First-principles data

1. W2Se3Te, nanosheet: rSCAN (remark: doubtful) electron affinity 3.93 eV
2. trigonal Al2Ga4P3As3 (space group #156): PBE lowest optical phonon frequency at Γ (imaginary shown as negative) 41.15 cm⁻¹
3. Janus SnSSe, (0001) biaxial strain, ε = +1.2%: PBE+D3(BJ) (remark: doubtful) ⟨ε∞⟩ 10.64
4. trigonal PbGe2C (space group #156): LDA V/N 18.5 Å³/atom
5. rhombohedral V2Hf3N5 (space group #166), (0001) biaxial strain, ε = +3%: PBEsol DOS within ~0.2 eV of EF 0.544 states/eV per atom, elastic strain energy 26.23 meV/atom, mean in-plane stress σ∥ (positive = tensile) 13.01 GPa
6. Te (space group Cmmm): SCAN DOS within ~0.4 eV of EF 0.560 states/eV per atom
7. cubic mercurous iodide (HgI) (space group #216): LDA V/N 41.5 Å³/atom [experiment: HgI (I4/mmm): volume 34.92 Å³/atom (150 K, diffraction)]
8. orthorhombic bismuth niobate (BiNbO4) (space group #52): PBE length of lattice vector a 5.793 Å, lattice parameter b 11.80 Å, c 5.063 Å, density 7.022 g/cm³, average nearest-neighbor distance 1.949 Å [experiment: a = 5.683, b = 11.717, c = 4.985 Å (diffraction, on the paper's own axes); BiNbO4 (phase not stated): density 7.297 g/cm³ (from XRD lattice parameters)]
9. rhombohedral AlInZn3O6 (space group #160), 10 GPa: PBEsol volume strain εV -6.075 %
10. orthorhombic Mn6EuGe5Si (space group #63): PBE+U V/N 14.6 Å³/atom
11. orthorhombic Cd2MgSTe2 (space group #44), (100) biaxial strain, ε = +1%: PBE (remark: doubtful) ⟨ε∞⟩ 7.198, directionally averaged long-wavelength refractive index 2.683
12. orthorhombic Ni3Fe5 (space group #65): PBEsol (remark: doubtful: it includes the strain energy of another functional's geometry) formation energy per atom 0.02 eV per atom
13. orthorhombic NbZrHf2N4 (space group #65): PBEsol θD^el 571.9 K
14. GeS, sheet: HSE06@PBE calculated minimum direct band gap 2.605 eV
15. trigonal Ta4CN (space group #147): PBEsol density 15.59 g/cm³, average nearest-neighbor distance 2.153 Å, length of lattice vector a 5.311 Å, c 9.805 Å
16. Li3PS2Se2 (space group Fmm2): PBE calculated band gap 1.80 eV
17. cubic VZr3C4 (space group #221): PET-OMat-S (machine-learned potential) V/N 12.1 Å³/atom
18. PbSi4C5 (space group I-4m2): r2SCAN0 calculated band gap 2.59 eV
19. orthorhombic zirconium silicate (ZrSiO4) (space group #65): PBEsol calculated band gap 1.39 eV [experiment: ZrSiO4 (body-centred tetragonal, I41/amd): band gap 6.5 eV (approximate experimental value)]
20. monoclinic Mo7W (space group #10): RPBE DOS within ~0.2 eV of EF 0.626 states/eV per atom
21. TaNbSb2 (space group C2): PBE formation energy per atom -0.06 eV per atom
22. PbCd5Se5Te (space group Cm): PBEsol calculated band gap 1.05 eV
23. rhombohedral Cd2SeTe (space group #160): AM05 calculated minimum direct band gap 0.298 eV
24. CuPt-ordered In2AsSb (space group #160), +1.5% biaxial strain in (10-10), no Poisson relaxation: PBEsol elastic strain energy 4.748 meV/atom, mean in-plane stress σ∥ (positive = tensile) 1.584 GPa